Simulation summary

Compound, Space group, System, lab value, Method, Remark, Average volume per atom [A^3/atom]
PbHfSi2O8, Pmmm, -, -, SevenNet-l3i5 (machine-learned potential), -, 11.0
RhCoAl2, P4/mmm, -1.5% uniaxial strain along [100], -, MACE-MPA-0 (machine-learned potential), -, 12.6
tungsten disulphide (WS2), P63/mmc, -1.2% (0001) biaxial strain, unstrained WS2 (P63/mmc): volume 17.68 Å³/atom (diffraction), r²SCAN+D3(BJ)-ATM, -, 17.8
Mo2S3Se, P21/m, +0.5% uniaxial strain along [010], -, GFN1-xTB (tight binding), doubtful: it relaxed to a cell whose proportions differ from the given one's by over 8%, 18.6
rubidium (Rb), Im-3m, -, "volume 87.10 Å³/atom (5 K, diffraction)", r²SCAN, -, 95.1
silicon dioxide (SiO2), P213, -, volume 15.29 Å³/atom (diffraction), GGA-PBEsol, -, 15.3
alpha-cristobalite germania, -, -, GeO2 (P42/mnm): volume 9.22 Å³/atom (diffraction), GGA-PBEsol, -, 14.7
In4PAs2Sb, Pm, -, -, GGA-PBEsol, -, 29.1
Ni5Pd2, R-3m, FM, -, GGA-PBEsol, -, 11.8
sodium yttrium oxide (NaYO2), R-3m, -, NaYO2 (C2/c): volume 13.62 Å³/atom (diffraction), MACE-MPA-0 (machine-learned potential), -, 14.3
nickel (Ni), -, -, volume 10.94 Å³/atom (diffraction), EAM (force field), -, 10.9
cubic BZO, Pm-3m, -, volume 14.73 Å³/atom (diffraction), GGA-PBEsol, -, 14.6
YGaSc2In2N6, C2, at 2 GPa, -, GGA-PBE, -, 12.3
Co, Fm-3m, -, volume 11.17 Å³/atom (diffraction), GGA-PBEsol, -, 10.4
CuNi3Co4, Pmmm, -, -, GGA-PBE, -, 11.0
PdPt3, Cmmm, -, -, CHGNet 0.3.0 (machine-learned potential), -, 15.6